## Fe4Rh5Zn (P4/mmm)
r2SCAN results
unit-cell parameter a: 2.995 Å
c lattice constant: 14.93 Å
mass density: 9.965 g/cm³
average nearest-neighbor distance ⟨dNN⟩: 2.573 Å
shortest interatomic distance: 2.546 Å

## Cd3O2Cl2 (P2_1/c), (010)-oriented surface, 10.1 Å thick
rMGGAC results
EA: 4.28 eV

## SnSi2Se6 (C2/c)
GLLB-SC results
calculated electronic band gap: 2.42 eV

## Sn4GeSSe9 (Cm), two-dimensional crystal, 1-layer
HSE06+D3(BJ) results
remark: doubtful
valence band maximum below the vacuum level: 6.42 eV

## AgSe2O5 (P-1), point defect V_Se^0 (site 2 of 2), 32 atoms per supercell, pure elements as reference
rVV10 results
ΔEf: 3.66 eV

## Mn6Rh5Pd (Cmmm), (010) surface, 19.1 Å film
HSE06 results
calculated electronic band gap: 0.00 eV

## D03 Fe3Si, point defect Au_Fe (next to 8 Fe), 1 out of 24
r2SCAN results
unit-cell parameter a: 5.670 Å
average bond length at the dopant site (8 nearest neighbors): 2.504 Å
relative change in volume per atom: 2.620 %

## U4Sb4BiAs3 (I-42m)
PET-OMat-S (machine-learned potential) results
bulk modulus K: 76 GPa

## NbO-type WN, (110)-oriented surface, 6.7 Å thick
r2SCAN results
average DOS within approximately ±0.2 eV of the Fermi level: 0.513 states/eV per atom

## Zr2PdH2, (100) film, about 8 Å thick
HSE06 results
calculated electronic band gap: 0.00 eV

## WMoS2Te2 (P-3m1), point defect Te_i^0, 48-site supercell
r²SCAN0 results
calculated width of the largest electronic gap close to EF: 0.410 eV
calculated energy gap between occupied and unoccupied states: 0.410 eV

## Ti2MoGe2Si4, film with its surfaces parallel to the (001) planes, thickness: approx. 13 Å, indexing: ordered cell, substitution: Pt for outermost Si
HSE06 results
WF: 4.75 eV

## Mn5Si (P4/mmm)
MACE-MPA-0 (machine-learned potential) results
remark: without LO-TO splitting
highest Γ-point phonon frequency: 260 cm⁻¹

## Ta10Ge7 (P-31m), In substituting for Ge (6-fold site), 1 in 14
MACE-MPA-0 (machine-learned potential) results
substitution energy: 2.44 eV

## HfZrTaWSi2 (Pmn2_1)
MACE-MPA-0 (machine-learned potential) results
bulk modulus K: 196 GPa

## B2 YZn
PBEsol results
atomic volume: 21.7 Å3/atom
experiment: volume 22.90 Å³/atom (diffraction)

## TiMoSiC3 (P3m1), point defect Ge_C (site 1 of 6), 1 out of 18
PBEsol results
average DOS within approximately ±0.4 eV of the Fermi level: 0.275 states/eV per atom

## Mg2Tl (P-62m)
PBEsol results
atomic volume: 22.9 Å3/atom

## InAlPSb (P2_1/m), point defect In_Al^0, 32-site supercell
PBEsol results
average DOS within approximately ±0.4 eV of the Fermi level: 0.326 states/eV per atom

## AuAgIn4 (P4/mmm), (101)-oriented surface, 15.1 Å thick
r²SCAN+SOC results
WF: 4.12 eV

## ZrRuRhGa (F-43m)
r2SCAN results
unit-cell parameter a: 6.265 Å

## Lu3Sc3In2O (Fmm2)
MACE-MPA-0 (machine-learned potential) results
atomic volume: 22.0 Å3/atom

## Hf5IrNi2 (Fmmm)
HSE06 results
average DOS within approximately ±0.4 eV of the Fermi level: 0.689 states/eV per atom

## V2GaB (R3m)
r2SCAN results
unit-cell parameter a: 2.958 Å
c lattice constant: 19.61 Å
mass density: 6.117 g/cm³
average nearest-neighbor distance ⟨dNN⟩: 2.226 Å
average distance d_avg from B to the 6 nearest atoms: 2.070 Å

## VCo2Ga3 (P4/mmm)
r2SCAN results
average DOS within approximately ±0.2 eV of the Fermi level: 0.552 states/eV per atom
Hill shear modulus: 87.28 GPa
aggregate Young's modulus Y (VRH): 226.3 GPa
elastic stiffness c11: 288.0 GPa
elastic stiffness c12: 121.3 GPa
elastic stiffness c13: 155.4 GPa

## Sr4CaS5 (I4/mmm), neutral S vacancy (next to 4 Ca and 2 Sr), 30-atom cell
r2SCAN results
net spin magnetisation per cell: 0.000 μ_B
maximum site-projected spin moment: 0.000 μ_B

## Sc2CuS2Te2O14 (P-1)
PBEsol results
remark: doubtful: a reported test of magnetic order or of stability may not show what is said of it
mh* (harmonic average over directions): 3.560 m0

## Ti3Cr2N5 (Immm), (001)-oriented surface, 21.9 Å thick
r2SCAN results
average DOS within approximately ±0.2 eV of the Fermi level: 0.346 states/eV per atom
spin polarization near EF: -14.58 %
maximum site-projected spin moment: 2.650 μ_B

## Hf2Zr2Nb3N7 (C2/m)
PET-OMat-S (machine-learned potential) results
atomic volume: 11.6 Å3/atom

## orthorhombic Bi2SiO5 (Cmc2_1), point defect Ti_Bi, 1 out of 8
PBEsol results
remark: doubtful: the moment doesn't fit the electron count, so bands are partly filled on this k-mesh
net spin magnetisation per cell: 0.806 μ_B
maximum site-projected spin moment: 0.533 μ_B

## Cs2PdH6 (Fm-3m)
PBEsol results
longitudinal wave speed cL in a polycrystal: 2.411 km s⁻¹
speed of sound (shear waves, polycrystal): 1.241 km s⁻¹
θD from elastic constants: 154.1 K

## Zr2Al3 (Fdd2), (100)-oriented surface, 4.8 Å thick
HSE06 results
average DOS within approximately ±0.2 eV of the Fermi level: 0.656 states/eV per atom